First-principles data

Task: estimate the r²SCAN result for Ta4GaC3 (space group P63/mmc).
Answer: net magnetic moment μ 0.00 μB/atom

Q: What does r²SCAN give for Ni5(PO4)4 (space group P-1)?
A: The net magnetic moment μ is 0.00 μB/atom.

Q: What does r²SCANh give for HgZn7Ta8O28 (space group C2)?
A: The net magnetic moment μ is 0.00 μB/atom.

Q: What does r²SCAN+rVV10 give for LaSn5 (space group Pmma)?
A: The net magnetic moment μ is 0.00 μB/atom.

Task: estimate the r²SCAN result for Y15FeO16(O2)8 (space group Cm) (remark: the magnetic order is undecided).
Answer: net magnetic moment μ 0.10 μB/atom

Experiment gives NiTiO3 (R-3) a saturation moment per atom of 0.446 μB (in a saturating field, 1.5 K, pulsed-field magnetisation).
Task: estimate the r²SCAN+U result for ilmenite nickel titanate.
Answer: net magnetic moment μ 0.00 μB/atom

Q: What does r²SCAN+rVV10 give for GeICl3 (space group P21/m)?
A: The net magnetic moment μ is 0.00 μB/atom.

Task: estimate the r²SCAN result for Na5GaGe2 (space group P21/m).
Answer: net magnetic moment μ 0.00 μB/atom